Calculated properties

Calculations on L12 trinickel silicide with r2SCAN+rVV10 yield a volume of 10.3 Å3/atom.

Calculations on magnesium boron nitride (P63/mmc, No. 194) with SOGGA yield a volume of 12.3 Å3/atom. Experimentally, it has a volume of 12.46 Å³/atom (diffraction).

With PET-MAD-S 1.6 (machine-learned potential), we obtain for Y3Sc3AuSi2 (P-62m, No. 189) a volume of 23.1 Å3/atom.

Calculations on TaPt2 (Cmcm, No. 63) (uniaxial strain ε = +0.75% along [100]) with optB88-vdW yield a volume of 16.5 Å3/atom. Experiment gives unstrained TaPt2 (Cmcm) a volume of 15.90 Å³/atom (diffraction).

Calculations on Ca2MgTe3 (Immm) with DFT-PBEsol yield a volume of 29.4 Å3/atom.

With PET-OMAD-S (machine-learned potential), we obtain for Ag2ScGaSSe3 (P1, No. 1) a volume of 24.5 Å3/atom.

With DFT-PBEsol, we obtain for LaScGa2 (Fm-3m) a volume of 22.0 Å3/atom.

Calculations on Ca2PdZn2 (Immm, No. 71) with HISS yield a volume of 22.6 Å3/atom.

Calculations on Heusler FeCo2Ge (Fm-3m, No. 225) with MACE-MPA-0 (machine-learned potential) yield a volume of 11.8 Å3/atom.

Calculations on YGaF6 (Fm-3m, No. 225) with DFT-PBEsol yield a volume of 16.6 Å3/atom.

With AM05, we obtain for NaO3 (P21) (at 5 GPa) (remark: doubtful: the cell's symmetry or starting geometry may have kept it from a lower structure) a volume of 11.7 Å3/atom. Experiment gives NaO3 (Imm2) at ambient pressure a volume of 13.33 Å³/atom (diffraction).

With DFT-r2SCAN, we obtain for TaNb3PN3 (Cm, No. 8) a volume of 12.1 Å3/atom.

With r2SCAN50+SOC, we obtain for HgZn4STe4 (R3m) (+0.5% uniaxial strain along [1-100]) a volume of 27.6 Å3/atom.

Calculations on Ba2CuPtGe6 (Amm2, No. 38) with DFT-HSE06 yield a volume of 21.4 Å3/atom.

With DFT-r2SCAN, we obtain for WC-type ruthenium monoboride a volume of 10.1 Å3/atom.

With optPBE-vdW, we obtain for LuSnSbTe4 (R3m) a volume of 33.9 Å3/atom.

With PET-MAD-S 1.6 (machine-learned potential), we obtain for Sc3Sb (Pm-3n) a volume of 22.5 Å3/atom.

Calculations on Pb4GeSn3 (Amm2, No. 38) (ε_biax = -1.6% in the (010) plane) with DFT-HSE06 yield a volume of 36.0 Å3/atom.

With PET-MAD-S 1.6 (machine-learned potential), we obtain for rock-salt tin monosulfide (Fm-3m, No. 225) a volume of 24.7 Å3/atom. In experiments on it, the volume is 24.39 Å³/atom (diffraction).

With SevenNet-l3i5 (machine-learned potential), we obtain for BaZn3In (I4mm, No. 107) a volume of 25.0 Å3/atom.

With r2SCAN+rVV10, we obtain for CoNiCu4 (P4/mmm) a volume of 11.0 Å3/atom.

With r2SCAN+D3(BJ)-ATM, we obtain for NaGeCl3 (R3c, No. 161) (ε_biax = +1.5% in the (0001) plane) a volume of 29.0 Å3/atom.

With DFT (LDA), we obtain for RbK2WS4 (I-42m, No. 121) a volume of 26.6 Å3/atom.

With DFT-PBEsol, we obtain for PtPd3 (P-6m2, No. 187) a volume of 14.7 Å3/atom.